Computed values

r2SCAN+rVV10 gives BaGaSn [P3m1, trigonal] a share of sunlight that a flat surface absorbs of 57 %, a plasmonic quality −ε1/ε2 at 633 nm of 0.00, a reflectance at 633 nm of 49 %, a transmittance of daylight through a film 10 nm thick of 35 % and a contrast of the reflectance between polarisations at 633 nm of 19 points.
r2SCAN+rVV10 predicts that TlVO3 [Pbcm] has a density-of-states mass of the electrons of 10.09 mₑ, an electron mass in the lightest direction of 3.37 mₑ, an electron mass in the heaviest direction of 25.5 mₑ, an electrons' distance to the next band at their edge of 0.26 eV, a density-of-states mass of the holes of 5.91 mₑ and a hole mass in the lightest direction of 1.02 mₑ.
r2SCAN+rVV10 predicts that Ba3Zr2Te3S4 [I4/mmm] has a density of 5.07 g/cm³, an energy above competing phases of -6 meV/atom and a cohesive energy of 5.18 eV/atom.
r2SCAN+rVV10 gives Rb2CN2 [C2/m] a volume of 20.1 Å³ per atom.
DFT (LDA) predicts that LiCo2Ge [Fm-3m] (compare: mixture) has a calculated band gap in LDA of 0.00 eV.
r2SCAN+rVV10 predicts that YBiTe3 [R3m, rhombohedral] has a density of 6.55 g/cm³, an energy above competing phases of 26 meV/atom and a cohesive energy of 3.83 eV/atom. When YBiTe3 (Bi2Te2S type, R-3m) is measured, the density is 6.7 g/cm³ (X-ray density).
r2SCAN+rVV10 gives HfTiCu [I4mm, tetragonal] a net moment of 0.00 μB per atom.
DFT-r2SCAN predicts that Zr2Co [I4/mcm] has a largest atomic moment of 0.87 μB, a magnetisation of 0.00 T, a size of the spin polarisation at Fermi level of 0.0 % and a lead of parallel spins over the best other order of -20 meV per magnetic atom.
DFT-PBEsol predicts that CaYCdTl [F-43m, cubic] has a resistivity at 300 K of 18.0 μΩ cm.
DD-RSH-CAM with spin-orbit coupling predicts that bismuth arsenate (BiAsO4) [I41/amd, tetragonal] has a calculated band gap of 5.00 eV.
r2SCAN+rVV10 predicts that AcMgSnH [P3m1, trigonal] has an energy of formation of -0.71 eV per atom.
r2SCAN+rVV10 gives SrPb2I6 [P-31m, trigonal] a lowest optical vibration of 21 cm⁻¹ and a top vibration frequency of 141 cm⁻¹.
DFT-r2SCAN gives BeGa2S4 [I-4, tetragonal] (remark: with a line 86% as strong at 327 cm⁻¹) a strongest Raman line between 120 and 400 cm⁻¹ of 244 cm⁻¹.
r2SCAN+rVV10 predicts that TiO(SO4) [P212121] (window: 120 400) has a scattering efficiency of the strongest Raman line between 120 and 400 cm⁻¹ of 152.2 10⁻⁹ per cm and steradian, a scattering efficiency of all the Raman lines between 120 and 400 cm⁻¹, longitudinal ones aside of 990.1 10⁻⁹ per cm and steradian, a share of the strongest Raman line between 120 and 400 cm⁻¹ in the spectrum's area of 6 % and a highest vibration at Γ, without the longitudinal shift of 1265 cm⁻¹.
DFT-PBEsol gives PbP2O7 [P212121, orthorhombic] (compare: mixture) a volume in PBEsol of 14.19 Å³ per atom and a formation energy in PBEsol of -1.791 eV per atom.
r2SCAN+rVV10 gives Ni2SbTe2 [R3m] a density of 7.70 g/cm³, a cohesive energy of 3.80 eV/atom and a states at Fermi level of 0.464 per eV per atom.
PBE0 gives ilmenite-type lithium tantalate a calculated least direct gap of 6.96 eV, a calculated band gap with spin-orbit coupling of 6.92 eV and a density of 6.96 g/cm³. As measured, LiTaO3 (R3c) has a smallest direct gap of 4.9 eV (298 K), a band gap of 4.64 eV (optical absorption edge) and a density of 7450 kg/m³ (single crystal, trigonal 3m).
r2SCAN+rVV10 gives potassium trichlorostannate (KSnCl3) [P212121, orthorhombic] a net moment of 0.00 μB per atom.
r2SCAN+rVV10 predicts that BaMg2RhH8 [Pmmm, orthorhombic] has a density of 3.66 g/cm³, a cohesive energy of 2.96 eV/atom and a states at Fermi level of 0.126 per eV per atom.
DFT-PBEsol predicts that Nd2Ti2O5S2 [I4/mmm, tetragonal] has an energy to lift an f electron into the empty bands, in the Hubbard-I limit of 6.2 eV.
DFT-PBEsol predicts that LuRu3B2 [P6/mmm, hexagonal] has a shear modulus of 118 GPa and a Young's modulus of 305 GPa.
DFT-HSE06 predicts that CsBi2Br7 [P-1, triclinic] has a calculated band gap of 3.67 eV.
r2SCAN+rVV10, harmonic gives LiBaSb [P63/mmc] (element: Ba) a lowest optical phonon at Γ (negative if imaginary) by r2SCAN of 66 cm⁻¹, a highest phonon at Γ without the LO shift by r2SCAN of 332 cm⁻¹, a lowest phonon among the waves that double the cell (negative if imaginary) by r2SCAN of 36 cm⁻¹, a most imaginary phonon (negative, or 0 if there is none) by r2SCAN of 0 cm⁻¹, a top of the phonon spectrum by r2SCAN of 348 cm⁻¹ and a mean phonon frequency by r2SCAN of 153 cm⁻¹.
r2SCAN+rVV10 gives NaCrTe2 [P-3m1] a volume of 25.9 Å³ per atom.